Q: What does HSE06 give for a 2D sheet of ZrSSe (keeping the PtSSe lattice) (remark: doubtful)?
A: The ionization energy is 6.04 eV.

Task: estimate the PET-MAD-S 1.6 (machine-learned potential) result for ordered AlP<sub>0.5</sub>Sb<sub>0.5</sub> (R3m) ((0001)-plane biaxial strain: -0.8%).
Answer: volume 24.5 Å³ per atom

Task: estimate the r²SCAN result for KInHf<sub>2</sub>O<sub>6</sub> (P4/mmm).
Answer: volume 13.4 Å³ per atom

Q: What does GGA-PBEsol give for ordered Sc<sub>0.5</sub>In<sub>0.5</sub>N (P3m1) ((0001)-plane biaxial strain: -2%)?
A: The static dielectric constant is 12.5.

Q: What does GGA-PBEsol give for Zr<sub>2</sub>V<sub>3</sub>Fe (R-3m)?
A: The volume is 15.3 Å³ per atom.

Q: What does BLYP give for zinc blende ZnS (F-43m) (+3% (001) biaxial strain, out-of-plane dimension fixed)?
A: The lowest optical phonon at the zone centre (negative if imaginary) is 215.2 cm⁻¹.

Q: What does WC give for Al<sub>2</sub>CS (R3m)?
A: The hole mass (harmonic mean over directions) is 0.476 m_e.

When AgGaTe2 (I-42d) is measured, the volume is 29.51 Å³/atom (diffraction).
Task: estimate the LDA result for AgGaTe<sub>2</sub> (R3m).
Answer: volume 24.0 Å³ per atom

Task: estimate the GGA-PBE result for Si<sub>2</sub>CGe (P3m1) (applied [11-20]–[1-100] shear of +4.5%).
Answer: density of states within about 0.4 eV of the Fermi level 0.190 states/eV per atom, energy relative to the unstrained cell 4.383 meV/atom and shear stress 2.212 GPa

Q: What does HSE06@PBE give for cubic spinel Ge<sub>3</sub>N<sub>4</sub>?
A: The theoretical smallest direct gap is 3.139 eV.

Task: estimate the r²SCAN result for ScAuO<sub>2</sub> (R-3m) (pressure: 10 GPa).
Answer: shear modulus (Hill average) 38.13 GPa, Young's modulus (Hill average) 107.3 GPa, elastic constant C11 263.1 GPa, elastic constant C12 108.8 GPa and elastic constant C13 152.2 GPa

Q: What does GGA-PBEsol give for Sc2YN3 (I4/mmm) (+1.6% biaxial strain in the (001) plane, other dimensions held)?
A: The density of states within about 0.2 eV of the Fermi level is 0.022 states/eV per atom, the energy relative to the unstrained cell is 8.593 meV/atom and the mean in-plane stress, positive in tension is 6.877 GPa.

Task: estimate the LDA result for Co4GeTi (P-6m2).
Answer: density of states within about 0.2 eV of the Fermi level 1.112 states/eV per atom and largest spin moment on one atom 0.000 μB

Q: What does GLLB-SC give for Ge2SSe (P21/m)?
A: The hole mass (harmonic mean over directions) is 0.529 m_e.

When Ni2Ge (NiAs type, P63/mmc) at ambient pressure is measured, a = 3.95, c = 5.04 Å (composition may deviate from nominal).
Q: What does r²SCAN give for Ni<sub>2</sub>Ge (P6<sub>3</sub>/mmc) (pressure: 4.5 GPa)?
A: The lattice constant a is 3.955 Å, the lattice constant c is 4.989 Å, the density is 9.336 g/cm³ and the mean distance to the nearest neighbour is 2.354 Å.

Q: What does PBE+U give for Ba3NiGaO6 (R-3c)?
A: The magnetic moment is 0.09 μB per atom.